Simulation summary

Q: What does DFT (PBEsol) give for SnZr5 (space group Cmmm)?
A: The Voigt–Reuss–Hill shear modulus is 35.69 GPa, the VRH-averaged elastic modulus E is 96.12 GPa, the Poisson's ratio (Hill) is 0.347, the polycrystalline longitudinal sound velocity is 4.566 km/s, the aggregate shear-wave velocity V_S is 2.213 km/s and the θ_D from the mean sound velocity is 264.9 K.

Task: estimate the hybrid DFT (HSE06) result for BiSbTe3 (space group P21/m).
Answer: V/N 36.6 Å³/atom

Q: What does rVV10 give for SnZrHfS6 (space group R3) (remark: without LO-TO splitting)?
A: The highest optical phonon frequency at Γ is 316 1/cm.

Q: What does DFT (r2SCAN) give for Al2PAs (space group P3m1)?
A: The lowest zone-centre optic mode frequency (negative when imaginary) is 50.83 1/cm.

Task: estimate the hybrid DFT (HSE06) result for GaSmSe2 (space group Pm).
Answer: total magnetic moment per atom 1.28 μB/atom

Q: What does HSE03 give for PdIn2Au2Sb (space group R3m)?
A: The density of states within about 0.2 eV of the Fermi energy is 0.374 states/eV per atom.

Q: What does vdW-DF give for hexagonal LiO (space group P63/mmc)?
A: The calculated E_g^dir is 2.278 eV.
In the lab, LiO (P63/mmc) shows an optical gap of 3.0 eV (powder, 295 K, UV/Vis diffuse reflectance).

Task: estimate the DFT (LDA) result for AuAg2MnS4 (space group I-42m) (remark: doubtful: it includes the strain energy of another functional's geometry).
Answer: formation energy -0.18 eV atom⁻¹

Q: What does DFT (LDA) give for Ag3Mo (space group Pmmm)?
A: The density of states within about 0.2 eV of the Fermi energy is 0.737 states/eV per atom.

Q: What does hybrid DFT (HSE06) give for SnYAs2 (space group P4/mmm) (remark: doubtful)?
A: The density of states within about 0.4 eV of the Fermi energy is 0.279 states/eV per atom.

Q: What does DFT (r2SCAN) give for WMo3O12 (space group Cm) (+2.4% (001) biaxial strain)?
A: The average high-frequency dielectric constant is 5.003 and the n_∞ (orientational average) is 2.237.

Task: estimate the HISS result for ZnCaCN (space group P4/nmm).
Answer: density of states within about 0.2 eV of the Fermi energy 0.182 states/eV per atom

Task: estimate the hybrid DFT (HSE06) result for GaCu2BS4 (space group I-4).
Answer: calculated electronic band gap 3.10 eV

Task: estimate the DFT (r2SCAN) result for Al2GeO5 (space group Cmcm).
Answer: crystallographic density D_x 4.353 g/cc, mean nearest-neighbour (NN) spacing 1.826 Å, lattice parameter a 3.580 Å, cell length b 9.339 Å, lattice parameter c 9.429 Å and ⟨d_NN⟩ (Ge site, 6-fold coordination) 1.903 Å

Task: estimate the r2SCAN+rVV10 result for RhScMg (space group P-62m).
Answer: density of states within about 0.2 eV of the Fermi energy 0.580 states/eV per atom

Q: What does DFT (r2SCAN) give for WCdBa2O6 (space group I4/m) (at a pressure of 6 GPa) (remark: without LO-TO splitting)?
A: The highest optical phonon frequency at Γ is 866 1/cm.
In experiments on WCdBa2O6 (Fm-3m) at ambient pressure, the highest zone-centre phonon is 845 cm⁻¹ (powder, Raman).